[PBEsol] AgCdI3 (C2/m): formation energy = -0.58 eV/atom
[DD-r2SCANH] CaSc2SnO6 (R3), with the lattice vectors of CaY2SnO6: theoretical band gap = 5.71 eV
[r2SCAN] BeCu2GeTe2Se2 (C2): formation energy = -0.31 eV/atom
[PBEsol] AlB6N4P3 (R3m), biaxially strained by +3% in the (0001) plane: volume = 9.5 Å³/atom
[PET-OMat-S (machine-learned potential)] CdSnSe2 (P4/mmm), on the lattice of CdHgSe2: lowest optical phonon at the zone centre (negative if imaginary) = 42.42 cm⁻¹
[PET-MAD-S 1.6 (machine-learned potential)] rubidium hexafluorozirconate (Fm-3m): shear modulus (Hill average) = 4.62 GPa, Young's modulus (Hill average) = 12.72 GPa, elastic constant C11 = 23.76 GPa, elastic constant C12 = 14.03 GPa, elastic constant C44 = 4.46 GPa, Poisson's ratio (Hill average) = 0.377
[MACE-MPA-0 (machine-learned potential)] BaIn2O2 (I41/amd) (remark: without LO-TO splitting): highest zone-center phonon frequency = 435 cm-1
[PBEsol+DMFT] RuCu (Amm2): largest lasting moment of a d shell in the paramagnet = 0.240 μB, largest instantaneous moment of a d shell = 1.585 μB, mass enhancement of the quasiparticles = 1.260
[HSE06] Ti2CuGe (P4/mmm), biaxially strained by -0.5% in the (001) plane: theoretical band gap = 0.00 eV
[r2SCAN+SOC] GaMg2Ge (R3m): density of states within about 0.2 eV of the Fermi level = 0.359 states/eV per atom, mean Fermi velocity = 8.340 10⁵ m/s
[r2SCAN] Pt6Al2B (Fm-3m): density = 15.84 g/cm³, mean distance to the nearest neighbour = 2.232 Å, lattice constant a = 8.032 Å, mean distance from the Pt site to its first shell of neighbours = 2.059 Å
[r2SCAN] ordered MgSi0.5Ge0.5N2 (Pc): formation energy = -1.05 eV/atom
[PET-OMAD-S (machine-learned potential)] Sr3CuAg2As3 (R32): lowest optical phonon at the zone centre (negative if imaginary) = 60.28 cm⁻¹
[HSE06] ordered Ba0.2Ca0.8O (C2/m): theoretical smallest direct gap = 4.780 eV
[optB86b-vdW+SOC] TiLi2 (P6/mmm): theoretical band gap = 0.00 eV
[HSE06] lanthanum scandate (R-3), with the lattice vectors of LaLuO3: theoretical band gap = 5.43 eV; vs experimental value: unstrained LaScO3 (Pnma): band gap = 6.0 eV (onset of optical conductivity)
[LDA] Y4CuIr3 (Im-3m): formation energy = -0.66 eV/atom
[HSE06] K2Tl3InCl6 (C2): volume = 33.6 Å³/atom
[PBEsol] InB3As2Sb2 (P-4m2): elastic Debye temperature = 392.6 K
[LDA] BeZn2STeSe (C2) (remark: doubtful: it includes the strain energy of another functional's geometry): energy of mixing from BeZn2SSe2 and BeZn2STe2 in the Imm2 structure = 8.522 meV/atom
[r2SCAN+D3(BJ)] alpha-arsenic tritelluride: lattice constant a = 14.57 Å, lattice constant b = 4.019 Å, lattice constant c = 9.971 Å, density = 6.081 g/cm³, mean distance to the nearest neighbour = 2.702 Å, β of the conventional cell = 94.92 °; vs experimental value: a = 14.4 Å (300 K, on the paper's own axes), density = 6.25 g/cm³ (monoclinic)
[PBEsol] Sr3Sc2O5S (P4/mmm), +2.25% biaxial strain in the (001) plane: volume = 16.3 Å³/atom
[LDA] NaCl-type barium oxide: volume = 20.1 Å³/atom
[HSE06] stannite copper cadmium tin sulfide (I-42m), at 1.5 gigapascals (remark: without LO-TO splitting): highest zone-center phonon frequency = 366 cm-1
[HSE06] LaGa (P2_1/m): volume = 28.4 Å³/atom
[LC-ωPBE] AuIn3As2Te2 (P-4m2), +4.5% [110]/[001] shear strain: energy relative to the unstrained cell = 6.873 meV/atom, shear stress = 1.691 GPa
[r2SCAN] C38-type manganese aluminum germanide, at 20 gigapascals: net magnetic moment = 0.72 μB/atom; vs experimental value: MnAlGe (Cu2Sb type, P4/nmm) at ambient pressure: saturation moment per atom = 0.567 μB (spontaneous moment)
[HSE06] AgTaNb2W4 (C2/m) (remark: doubtful: it includes the strain energy of another functional's geometry): formation energy = 0.25 eV/atom
[PET-MAD-S 1.6 (machine-learned potential)] Sc2PS (C2/m): highest zone-centre vibration of the computed cell = 343.9 cm⁻¹
[PBEsol+DMFT] Rb3Cr3Se5S (Cm): largest lasting moment of a d shell in the paramagnet = 3.252 μB, largest instantaneous moment of a d shell = 3.444 μB
[r2SCAN] In2B3Sb5 (R3m): formation energy = 0.36 eV/atom
[GW (G0W0 from r2SCAN)] BaSrAgBi (F-43m), +4.5% biaxial strain in the (111) plane: theoretical smallest direct gap = 0.641 eV